Simulation summary

When YNiRh (P-6m2) is calculated with LDA, the mean Fermi velocity is 1.721 10⁵ m/s. We ran PET-OMAD-S (machine-learned potential) on AuIn2Ga (R3m) and found that its elastic constant C44 is 6.98 GPa, its Poisson's ratio (Hill average) is 0.439, its longitudinal speed of sound in a polycrystal is 2.708 km/s, its transverse speed of sound in a polycrystal is 0.891 km/s and its elastic Debye temperature is 106.4 K. We ran HLE16 on GeSi5C6 (C222) and found that its computed band gap is 2.2 eV. We ran HSE06 on beta-lutetium pyrosilicate and found that its formation energy is -3.4 eV per atom. We ran MACE-MPA-0 (machine-learned potential) on BaInAu2Zn (I-4m2) and found that its lowest optical phonon at the zone centre (negative if imaginary) is 48.24 cm⁻¹. We ran r²SCAN+D3(BJ)-ATM on ordered Mg0.4Zn0.6Se (I4/mmm) and found that its formation energy is -0.9 eV per atom. Measurements on AlP (F-43m) at ambient pressure find a smallest direct gap of 3.62 eV (experimental value from Madelung's handbook). When 2H-aluminum phosphide (P = 1.5 GPa) is calculated with GLLB-SC, the computed smallest direct gap is 3.964 eV. We ran PBEsol on Pd4Ni (I4/mmm) and found that its density of states within about 0.2 eV of the Fermi level is 1.625 states/eV per atom, its spin polarisation near the Fermi level is -41.62 %, its shear modulus (Hill average) is 70.94 GPa, its Young's modulus (Hill average) is 190.8 GPa, its elastic constant C11 is 310.2 GPa and its elastic constant C12 is 127.5 GPa. We ran PET-OMat-S (machine-learned potential) on TaRuP (F-43m) (remark: without LO-TO splitting) and found that its highest zone-center phonon frequency is 256 cm⁻¹. We ran PBEsol on Al4NP3 (P3m1) and found that its formation energy is -0.6 eV per atom. When CsRb2BiF6 (R3) (-1% biaxial strain in the (0001) plane) is calculated with PET-MAD-S 1.6 (machine-learned potential), the volume is 23 Å³ per atom. We ran r2SCAN on Mo2AuC (P63/mmc) and found that its formation energy is 0.0 eV per atom. When MgBeSbH (P3m1) is calculated with PBEsol, the density of states within about 0.2 eV of the Fermi level is 0.130 states/eV per atom, the shear modulus (Hill average) is 25.41 GPa, the Young's modulus (Hill average) is 66.66 GPa, the elastic constant C11 is 101.8 GPa, the elastic constant C12 is 61.48 GPa and the elastic constant C13 is 28.53 GPa. When Cd2SeTe (P-4m2) (-2.25% uniaxial strain along [001], other dimensions held) is calculated with PBE0, the computed band gap is 1.8 eV. When AlB2Sb3 (P3m1) is calculated with r2SCAN, the lowest optical phonon at the zone centre (negative if imaginary) is 56.25 cm⁻¹. We ran PBEsol on TiCr2SiC4 (P3m1) and found that its bulk modulus is 208 GPa.